First-principles data

MnCr2Te4 (space group P-1) by DFT-LDA → net magnetic moment 0.0 μB/atom
RuNiCu (space group P4mm) by AM05 → net magnetic moment 0.1 μB/atom
isoferroplatinum (FePt3), +3% uniaxial strain along [110], other dimensions held by r²SCAN (remark: not the ground state) → net magnetic moment 1.2 μB/atom; vs measured: unstrained Fe0.25Pt0.75 (alloy, Fm-3m): saturation moment per atom = 0.94 μB (4.2 K, magnetization)
ZrMnCo3Cu (space group R3m) by DFT-LDA → net magnetic moment 0.6 μB/atom
Zr2VSi2Ge (space group Cmmm) by GGA-PBEsol → net magnetic moment 0.1 μB/atom
NaLaVO4 (space group P4/nmm), -2.25% uniaxial strain along [001] by r²SCAN (remark: not the ground state) → net magnetic moment 0.1 μB/atom
Ag2CoSnS4 (space group I-42m), +0.8% biaxial strain in the (100) plane by GGA-PBEsol → net magnetic moment 0.0 μB/atom
Heusler FeCo2Ge (space group Fm-3m), +1.6% uniaxial strain along [111] by HISS → net magnetic moment 1.5 μB/atom; vs measured: unstrained FeCo2Ge (Fm-3m): saturation moment per atom = 1.525 μB (polycrystal, magnetometry)
CrCuTe4 (space group P2/m), +3% biaxial strain in the (100) plane by r²SCAN → net magnetic moment 0.5 μB/atom
CrCoGe (space group P6_3/mmc) by r²SCAN → net magnetic moment 1.1 μB/atom
Fe7Ni (space group Im-3m) by WC → net magnetic moment 2.2 μB/atom
BaSr2NiSi2O8 (space group P-3m1) by GGA-PBEsol → net magnetic moment 0.1 μB/atom
Li3CeBi2 (space group P-3m1) by DFT-LDA → net magnetic moment 0.2 μB/atom
MoCu2Al (space group P6_3/mmc) by HSE → net magnetic moment 0.4 μB/atom
CeIrCoO6 (space group P312) by PBEsol+SOC (remark: doubtful) → net magnetic moment 0.1 μB/atom
FeCo2AlC (space group P4/mmm) by GGA-PBEsol → net magnetic moment 0.2 μB/atom
Co4N (space group Pm-3m) by optB86b-vdW → net magnetic moment 1.2 μB/atom
MnRu2Al (space group R-3m) by DFT-LDA → net magnetic moment 0.0 μB/atom
FeCo2Pb (space group Fm-3m), on the lattice of FeCo2Ge by PBEsol+SOC → net magnetic moment 1.2 μB/atom
Ni3TeO6-type ScSbMn2O6 by GGA-PBEsol (remark: not the ground state) → net magnetic moment 1.0 μB/atom
CuCdZnO3 (space group P-3m1) by r²SCAN → net magnetic moment 0.2 μB/atom
Ni4N (space group Pm-3m), -1.2% biaxial strain in the (001) plane by MS-B86bl (remark: doubtful: the cells may be in different spin or electronic states, so their differences needn't come from the stated change) → net magnetic moment 0.2 μB/atom
Sr2ScRuO6 (space group Fm-3m), on the lattice of Ba2ScRuO6 by HSEsol → net magnetic moment 0.3 μB/atom
FeIr7 (space group Fm-3m) by vdW-DF2 (remark: not the ground state) → net magnetic moment 0.5 μB/atom
Co4AlIn2Ge (space group Pmmm), +4.5% biaxial strain in the (001) plane, other dimensions held by GAM → net magnetic moment 0.4 μB/atom
NbMoSeTe3 (space group P3m1), +1.5% biaxial strain in the (0001) plane by r2SCAN+rVV10 (remark: doubtful: two programs disagree under rVV10) → net magnetic moment 0.1 μB/atom
L10-ordered IrMn, +1.8% shear strain between [110] and [001] by mBEEF → net magnetic moment 0.0 μB/atom
Ni3In (space group Pm-3m) by DFT-LDA → net magnetic moment 0.1 μB/atom
YMn2Ga2C (space group P4/mmm) by HISS → net magnetic moment 1.0 μB/atom
Sc3CoAl4 (space group Im-3m) by DFT-LDA → net magnetic moment 0.1 μB/atom
Ba2CrVSO5 (space group I4mm), on the lattice of Ba2CrNbSO5 by OFR2 → net magnetic moment 0.3 μB/atom
K2CuF2Br2 (space group C2/m) by HISS → net magnetic moment 0.1 μB/atom